DFT results

* HfTi [P4/mmm]: PET-OMAD-S (machine-learned potential) K0 91 GPa
* Zr4CN3 [Pm-3m]: PBEsol V/N 12.0 Å³/atom
* antifluorite Li2S [Fm-3m]: HSE06 theoretical direct gap Eg,dir 5.422 eV
* wurtzite beryllium oxide [P6_3mc], pressurized to 5 GPa: SCAN V/N 6.7 Å³/atom; vs experiment: BeO (P63mc) at ambient pressure: volume = 6.90 Å³/atom (diffraction)
* Mo2TaWN2 [P4mm]: PET-OMat-S (machine-learned potential) modulus of rigidity (Hill average) 145.3 GPa, modulus of elasticity (Hill average) 376.7 GPa, single-crystal elastic constant C11 482.7 GPa, single-crystal elastic constant C12 279.0 GPa, single-crystal elastic constant C13 189.0 GPa, single-crystal elastic constant C33 497.6 GPa
* WSi [Pm-3m]: PW91 V/N 14.4 Å³/atom
* AgAl [P3m1], keeping the AgIn lattice: PBEsol theoretical bandgap 0.00 eV
* half-Heusler ScNiSb [F-43m]: PBEsol a-axis lattice constant 6.037 Å, density ρ 6.806 g/cm^3, average distance from each atom to its closest neighbor 2.614 Å; vs experiment: a = 6.07 Å (X-ray diffraction)